Computed values

crystal & space group & case & theory & remark & result & measured \\
\hline
PbHfO3 & R3m & at 5 GPa & DFT (r2SCAN) & - & volume 13.8 Å3/atom & PbHfO3 (Pbam) at ambient pressure: volume = 14.12 Å³/atom (diffraction) \\
Ba$_2$Sb$_2$O$_2$Te$_3$ & C2/m & - & r2SCAN+D3(BJ) & doubtful & directionally averaged hole effective mass (harmonic mean) 0.250 m0 & - \\
AlRuSc$_2$ & Fm$\bar{3}$m & on the lattice of Sc2RuCo & SOGGA11 & - & density of states within about 0.2 eV of the Fermi energy 0.516 states/eV per atom; ⟨v$_F$⟩ 4.875 10⁵ m/s; Drude ħω_p (rms average over x, y and z) 4.526 eV; ⟨ρλ⟩ (orientational average) 12.03 10⁻¹⁶ Ω m² & - \\
PdSrSi$_3$ & I4mm & - & DFT (PBEsol) & - & density of states within about 0.2 eV of the Fermi energy 0.324 states/eV per atom; G$_H$ 47.02 GPa; Young's modulus E in the Hill approximation 121.5 GPa; elastic stiffness coefficient c$_{11}$ 143.9 GPa; elastic stiffness coefficient c$_{12}$ 65.04 GPa; elastic stiffness coefficient c$_{13}$ 75.49 GPa & - \\
chromium(II) selenide (CrSe) & P6$_3$/mmc & - & AM05+SOC & not the ground state & density of states within about 0.2 eV of the Fermi energy 0.769 states/eV per atom; highest spin magnetic moment among all atomic sites 3.191 μB; largest absolute orbital contribution to an atom's magnetic moment 0.005 μB & ordered moment = 2.9 μB (powder, for Cr, in the basal plane, neutron diffraction) \\
VNbC & R3m & - & optB88-vdW & - & volume 12.8 Å3/atom & - \\
NbMg$_5$O$_6$ & C2/m & - & MACE-MPA-0 (machine-learned potential) & - & bulk modulus K 178 GPa & - \\
W$_2$Hf$_3$ & R$\bar{3}$m & - & DFT (r2SCAN) & - & lowest optical-branch frequency at the BZ center (negative for an imaginary mode) 90.91 cm^-1 & - \\
PbSn$_3$CaS$_5$ & Imm2 & - & DFT (PBEsol) & - & enthalpy of formation -0.83 eV/atom & - \\
Zn$_2$NiCu & P4/mmm & - & r2SCAN+rVV10 & - & enthalpy of formation -0.18 eV/atom & - \\
AgKRbAs & P2$_1$/m & - & MACE-MPA-0 (machine-learned potential) & - & volume 32.0 Å3/atom & - \\
K$_3$RbN$_4$F$_2$ & Cm & - & AM05 & - & density of states within about 0.4 eV of the Fermi energy 0.399 states/eV per atom & - \\
Ga$_2$AgTi$_3$ & P4/mmm & - & hybrid DFT (HSE06) & - & lowest optical-branch frequency at the BZ center (negative for an imaginary mode) 86.42 cm^-1 & - \\
monoclinic silver carbonate & - & - & DFT (PBEsol) & - & enthalpy of formation -0.77 eV/atom & formation enthalpy = -506.3 kJ/mol, or -0.8746 eV/atom (298 K) \\
NaAgF2 & P63/mmc & - & vdW-DF & - & lowest optical-branch frequency at the BZ center (negative for an imaginary mode) 44.39 cm^-1 & - \\
Mg2BiAsP2 & P1 & - & PET-OMat-S (machine-learned potential) & - & enthalpy of formation -0.24 eV/atom & - \\